Calculated properties

| Crystal | Symmetry | System | Method | Remark | Result | lab value |
|---|---|---|---|---|---|---|
| Cu₂NiSnS₄ | Fmm2 | - | GGA-PBEsol | - | density of states within about 0.4 eV of the Fermi level 0.595 states/eV per atom | - |
| SnSeTe | P3m1 | - | PET-OMat-S (machine-learned potential) | doubtful: it includes the strain energy of another functional's geometry | energy of formation -0.17 eV per atom | - |
| Cs₂SiF₆ | Fm3̄m | +1% uniaxial strain along [111] | GGA-PBEsol | - | energy relative to the unstrained cell 0.143 meV/atom; uniaxial stress, positive in tension 0.185 GPa | - |
| Zr₃NbO₈ | R3̄m | - | MACE-MPA-0 (machine-learned potential) | - | energy of formation -3.21 eV per atom | - |
| AgRuOS | R3m | - | r²SCAN | - | density of states within about 0.2 eV of the Fermi level 0.434 states/eV per atom; mean Fermi velocity 2.557 10⁵ m/s; spin polarisation near the Fermi level -89.79 %; largest spin moment on one atom 0.995 μB | - |
| PbGeO₂ | C2/m | at 3 GPa | DFT-LDA | - | calculated band gap 1.31 eV | - |
| GeSnO₂ | P4mm | - | rev-vdW-DF2 | - | density 5.790 g/cm³; mean distance to the nearest neighbour 2.136 Å; lattice constant a 3.724 Å; lattice constant c 4.619 Å; mean distance from the Ge site to its 4 nearest neighbours 2.106 Å | - |
| Ti₅Te₄ | I4/m | - | r²SCAN | - | volume 21.7 Å³ per atom | volume = 21.65 Å³/atom (diffraction) |
| SrPbZr₂O₆ | Pmm2 | - | HSE06@PBE | - | calculated smallest direct gap 4.856 eV | - |
| ScN | P6₃mc | on the lattice of InN | WC | - | calculated smallest direct gap 2.849 eV | unstrained ScN (rock-salt, Fm-3m): smallest direct gap = 2.1 eV |
| PbCdSe₂ | Cm | - | r2SCAN+rVV10 | - | volume 27.3 Å³ per atom | - |
| Cu5Cl4Br | I4/mmm | - | GGA-PBEsol | - | energy of formation -0.24 eV per atom | - |
| CdGa₉ | Amm2 | at 2.5 GPa | GGA-PBEsol | - | volume 17.7 Å³ per atom | - |
| TiMo3N2 | Imm2 | - | AM05 | - | density of states within about 0.2 eV of the Fermi level 0.386 states/eV per atom | - |
| Ta₂Nb₃C₅ | C2/m | - | GGA-PBEsol | - | volume 11.0 Å³ per atom | - |
| Hg2SSe | P-4m2 | +1% uniaxial strain along [001] | GGA-PBEsol | - | energy relative to the unstrained cell 0.190 meV/atom; uniaxial stress, positive in tension 0.236 GPa | - |
| Cs2AgBiBr6 | P4/mmm | +1.5% uniaxial strain along [100] | GGA-PBEsol | - | energy relative to the unstrained cell 0.912 meV/atom; uniaxial stress, positive in tension 0.557 GPa | - |
| Cd3Ga2SiO8 | Cm | - | SevenNet-0 (machine-learned potential) | - | volume 12.2 Å³ per atom | - |
| IrAl5 | R-3c | - | GGA-PBEsol | - | lattice constant a 4.671 Å; lattice constant c 28.44 Å; density 6.065 g/cm³; mean distance to the nearest neighbour 2.682 Å; shortest distance from Ir to its first shell of neighbours 2.699 Å; longest distance from Ir to its first shell of neighbours 2.826 Å | - |
| AlBN₂ | P3̄m1 | - | rSCAN | - | calculated smallest direct gap 2.602 eV | - |
| HfZr2SnSe8 | I-4 | - | HSE06@PBE | - | calculated band gap 1.23 eV | - |
| hcp Ag | P63/mmc | - | PET-OMAD-S (machine-learned potential) | - | bulk modulus 115 GPa | Ag (Fm-3m): bulk modulus = 100 GPa (approximate value) |
| PbCd₂SSe₂ | Imm2 | - | GLLB-SC | doubtful | hole mass (harmonic mean over directions) 1.472 m_e | - |
| MoS₃ | - | two-dimensional crystal | GGA-PBE | - | ionization potential 6.20 eV | - |
| InGaPAs | Pm | +2.4% biaxial strain in the (100) plane | optB88-vdW | - | energy relative to the unstrained cell 7.422 meV/atom; mean in-plane stress, positive in tension 1.873 GPa | - |
| wurtzite ZnS | P63mc | - | GGA-PBE | - | lattice constant a 3.846 Å; lattice constant c 6.307 Å; density 4.004 g/cm³; mean distance to the nearest neighbour 2.358 Å; shortest distance from S to its first shell of neighbours 2.358 Å; longest distance from S to its first shell of neighbours 2.362 Å | a = 3.82, c = 6.238 Å (wurtzite), density = 4.09 g/cm³ (wurtzite 2H, X-ray density) |
| Ga₃V₃N₈ | Pm | +3% uniaxial strain along [001] | PET-OMat-S (machine-learned potential) | - | volume 13.0 Å³ per atom | - |
| Co₂Pd | I4/mcm | - | GGA-PBEsol | - | net moment 1.35 μB per atom | - |
| Ti₂InN MAX phase | - | +1.5% uniaxial strain along [0001] | r²SCAN | - | volume 14.4 Å³ per atom | - |
| Cd₃ZnO₄ | Pmm2 | - | GGA-PBEsol | doubtful | density of states within about 0.2 eV of the Fermi level 0.027 states/eV per atom | - |
| moissanite-6H (SiC) | - | started as P63mc (form 1) | MACE-MPA-0 (machine-learned potential) | - | energy of formation -0.28 eV per atom | formation enthalpy = -65.2 kJ/mol (6H, 298 K) |
| NbFeCo₃Cu₃ | P4̄m2 | - | GGA-PBEsol | - | density of states within about 0.2 eV of the Fermi level 0.601 states/eV per atom; spin polarisation near the Fermi level -64.09 %; largest spin moment on one atom 2.819 μB | - |